Q: What does GLLB-SC give for ordered Mg$_{0.5}$Cd$_{0.25}$Zn$_{0.25}$Se (space group Cm, #8) (+1.6% biaxial strain in the (001) plane)?
A: The calculated minimum vertical band gap is 2.905 eV.

Task: estimate the DFT (PBEsol) result for Ti6ZrMoC4 (space group R3m).
Answer: electron-phonon resistivity at 300 K 94 uOhm cm

Q: What does DFT (PBEsol) give for TaIr$_{5}$Al$_{4}$ (space group P4/mmm, #123)?
A: The frequency of the lowest Γ-point optical mode (negative values denote imaginary frequencies) is 60.00 1/cm, the phonon-limited basal-plane resistivity at 300 K is 4.774 uOhm cm, the ρ$_{c}$ (phonon-limited, 300 K) is 4.865 uOhm cm, the electron-phonon coupling parameter is 0.229 and the mean free path of electrons at 300 K is 49.35 nm.

Task: estimate the vdW-DF2 result for Fe (space group Fm$\bar{3}$m, #225) (at 7.5 GPa) (remark: doubtful).
Answer: volume per atom 11 A^3/atom
Experiment gives Fe (Fm-3m) at ambient pressure a volume of 11.58 Å³/atom (diffraction).

Q: What does PBEsol+DMFT give for VPt$_{3}$ (space group Fmmm, #69)?
A: The largest screened d-shell local moment in the paramagnetic phase is 0.640 Bohr magnetons, the max. instantaneous d moment is 1.972 Bohr magnetons and the quasiparticle mass renormalization is 1.401.

Task: estimate the DFT (PBEsol) result for MnPd$_{3}$ (space group Pm$\bar{3}$m, #221) (on the lattice of MnNi3) (remark: without LO-TO splitting).
Answer: highest optical phonon frequency at Γ 401 1/cm

Task: estimate the hybrid DFT (HSE06) result for Mn$_{4}$TlAl (space group Cmmm, #65) (remark: without LO-TO splitting).
Answer: highest optical phonon frequency at Γ 343 1/cm

Q: What does PET-OMat-S (machine-learned potential) give for Ca$_{2}$ZnO$_{3}$ (space group Cmc2$_{1}$, #36)?
A: The volume per atom is 15 A^3/atom.